First-principles data

VPd3 (Pm-3m) | MACE-MPA-0 (machine-learned potential) | ΔH$_f$: -0.2 eV/atom
CaCH2O3Cl (C2/m), +2% biaxial strain in the (001) plane, other dimensions held | SevenNet-l3i5 (machine-learned potential) | strain energy per atom: 3.967 meV atom⁻¹ | mean in-plane normal stress in the tension-positive convention: 2.452 GPa
CdSe$_3$Zn$_2$ (P3m1, no. 156) | PET-OMAD-S (machine-learned potential) | G$_{Hill}$: 22.35 GPa | E$_{Hill}$: 59.29 GPa | single-crystal elastic constant C11: 90.02 GPa | single-crystal elastic constant C12: 40.12 GPa | single-crystal elastic constant C13: 36.81 GPa | single-crystal elastic constant C33: 105.1 GPa
Si7C3Ge4 (Imm2), at 2.5 GPa | DFT (LDA) | DOS within ~0.4 eV of E$_F$: 0.108 states/eV per atom
B$_4$Fe$_3$LaO$_{12}$ (R32, no. 155), +0.75% (0001) biaxial strain | DFT-r2SCAN (remark: not the ground state; doubtful) | hole effective mass (harmonic mean over directions): 2.513 m0
Mg$_2$O$_3$Zn (Pmmm, no. 47), P = 1.5 GPa | rigid-ion Morse (force field) | average volume per atom: 9 Å³ per atom
F$_2$H$_4$N$_2$Sn (C2/m, no. 12) | MACE-MPA-0+D3(BJ) (machine-learned potential) | average volume per atom: 10 Å³ per atom; vs expt.: volume = 9.46 Å³/atom (293 K, diffraction)
Ru4GeSi (P-6m2), at 6 GPa | revPBE | DOS within ~0.2 eV of E$_F$: 1.390 states/eV per atom
Ge$_5$Si$_{11}$ (Pm, no. 6), +1% (001) biaxial strain | DFT-PBEsol | effective mass of electrons: 0.27 m0
Co$_2$NiRuSi$_8$ (C2/m, no. 12), +0.5% (010) biaxial strain | GFN1-xTB (tight binding) | average volume per atom: 15 Å³ per atom
AsGa$_3$InP$_3$ (Cm, no. 8), -1% (001) biaxial strain | DFT-PBEsol | unit cell dimension a: 12.97 Å | length of lattice vector b: 3.916 Å | unit cell dimension c: 6.920 Å | calculated density: 4.710 g cm⁻³ | mean distance to the closest neighbouring atom: 2.373 Å | shortest Ga–X distance (X in the first shell): 2.333 Å
BN$_6$Sc$_2$Y$_3$ (P3m1, no. 156) | DFT-HSE06 | calculated bandgap energy: 1.1 eV
InAlO3 (P63/mmc) | HSE06@PBE | calculated direct gap E$_g$,dir: 4.355 eV
CuNb (P4/mmm, no. 123) | DFT-PBEsol | ΔH$_f$: 0.1 eV/atom
MoNb$_3$O$_8$ (C222, no. 21), +0.75% [001] uniaxial strain | DFT-PBEsol | unit cell dimension a: 5.626 Å | length of lattice vector b: 8.569 Å | unit cell dimension c: 5.707 Å | calculated density: 6.068 g cm⁻³ | mean distance to the closest neighbouring atom: 1.984 Å | shortest O–X distance (X in the first shell): 1.944 Å
HfO$_{10}$Zr$_4$ (I4/m, no. 87), +0.75% (001) biaxial strain | HSE06@PBE | calculated bandgap energy: 5.3 eV
BiSb$_3$Se$_6$, isolated sheet | DFT-PBE (remark: doubtful) | electron affinity (EA): 4.0 eV
Cd$_2$S$_3$SeZn$_2$ (P3m1, no. 156) | DFT (LDA) | effective mass of electrons: 0.12 m0
Mo$_3$N$_4$Ti (P$\bar{6}$m2, no. 187) | DFT-r2SCAN (remark: doubtful: it includes the strain energy of another functional's geometry) | ΔH$_f$: -0.8 eV/atom
Na4H3F (Pm-3m), +1% uniaxial strain along [110], other dimensions held | DFT-PBEsol | strain energy per atom: 0.197 meV atom⁻¹ | uniaxial tensile stress (negative in compression): 0.573 GPa
CGe$_3$PbSi$_3$ (Pmm2, no. 25) | DFT-PBE | DOS within ~0.2 eV of E$_F$: 0.204 states/eV per atom
cadmium metastannate (R32, no. 155), -0.8% (11$\bar{2}$0) biaxial strain | DFT-PBE (remark: doubtful) | hole effective mass (harmonic mean over directions): 1.670 m0
Ba$_2$O$_6$PbTi (Amm2, no. 38), +3.6% (100) biaxial strain | DFT-PBEsol | calculated direct gap E$_g$,dir: 1.438 eV
Cr$_2$PTe$_2$, isolated sheet | WC (remark: not the ground state) | magnetic moment per atom: 1.0 μB per atom